SrZrP2O8 (P-1, #2)
functional: DFT-r2SCAN
bulk elastic modulus: 71 GPa

RbMgBO3 (P213)
functional: DFT-r2SCAN
bulk elastic modulus: 62 GPa

Li2Mn3F8 (P-1)
functional: r²SCAN+U
bulk elastic modulus: 68 GPa

GeSi7 (P-43m, #215)
functional: DFT-r2SCAN
bulk elastic modulus: 94 GPa

CuPS3 (P42/mnm, #136)
functional: r²SCAN+rVV10
bulk elastic modulus: 34 GPa

As2TeSe2 (Pmn21, #31)
functional: DFT-r2SCAN
bulk elastic modulus: 13 GPa

Al2CuS4 (Fd-3m, #227)
functional: DFT-r2SCAN
bulk elastic modulus: 94 GPa

rutile OsO2
functional: DFT-r2SCAN
bulk elastic modulus: 311 GPa

MgB2O4 (I-4, #82)
functional: DFT-r2SCAN
bulk elastic modulus: 179 GPa

clinokurchatovite MgCaB2O5
functional: DFT-r2SCAN
bulk elastic modulus: 111 GPa

monoclinic Y2O3 (C2/m, #12)
functional: DFT-r2SCAN
bulk elastic modulus: 154 GPa
expt.: bulk modulus 159 GPa (powder, pressure-volume equation of state)

Ni2Sr3O6 (I4/mmm, #139)
functional: DFT-r2SCAN
bulk elastic modulus: 124 GPa

Ir3Sc4 (R-3m, #166)
functional: DFT-r2SCAN
bulk elastic modulus: 137 GPa

SrOHF (Pmn21, #31)
functional: DFT-r2SCAN
bulk elastic modulus: 54 GPa

Ni2Hf3Si3 (Cmcm, #63)
functional: DFT-r2SCAN
bulk elastic modulus: 180 GPa

Ca2Sr2P2O (I4/mmm, #139)
functional: r²SCAN+rVV10
bulk elastic modulus: 63 GPa